crystal & symmetry & case & method & remark & result & measured \\
\hline
BaSrO2 & P-6m2 & -2% uniaxial strain along [11-20] & AM05 & - & ΔE vs. the undeformed cell 2.392 meV/atom; uniaxial stress (+ tensile, − compressive) -2.118 GPa & - \\
sulfur & P3$_2$21 & - & DFT-LDA & doubtful: it relaxed to a cell whose proportions differ from the given one's by over 8% & atomic volume 20.7 Å^3/atom & S (Fddd): volume = 25.52 Å³/atom (diffraction) \\
Mn2CoAl & F-43m & - & HSE & - & net spin moment 2.02 μB per atom & saturation moment per atom = 0.5 μB (polycrystal, 5 K, SQUID magnetometry) \\
Mg$_2$BeCd$_3$Te$_6$ & P3m1 & (0001) biaxial strain, ε = -0.5% & r²SCAN & - & reciprocal of the direction-averaged inverse hole effective mass 0.345 m₀; ΔE vs. the undeformed cell 0.427 meV/atom; average in-plane stress (tensile positive) -0.354 GPa & - \\
2H-BaNiO3 & P63/mmc & +1% biaxial strain in the (0001) plane & TASK & - & calculated electronic band gap 1.72 eV & - \\
Ru3Co2Al5 & R-3m & - & GGA-PBEsol & - & cell length a 4.131 Å; unit-cell parameter c 25.33 Å; crystal density 7.399 g/cm³; mean nearest-neighbor separation 2.510 Å & - \\
Ta$_7$Ge & Pm-3 & - & r²SCAN & - & density of states N(E) averaged over approximately E$_F$ ± 0.2 eV 0.680 states/eV per atom; Hill-averaged shear modulus G$_H$ 94.93 GPa; Hill Young's modulus E$_H$ 245.7 GPa; elastic constant C$_{11}$ 339.0 GPa; elastic constant C$_{12}$ 128.5 GPa; elastic constant C$_{44}$ 88.59 GPa & - \\
chromium nitride & I4/mmm & (110) biaxial strain, ε = +2% & PET-OMat-S (machine-learned potential) & - & ΔE vs. the undeformed cell 7.776 meV/atom; average in-plane stress (tensile positive) 7.234 GPa & - \\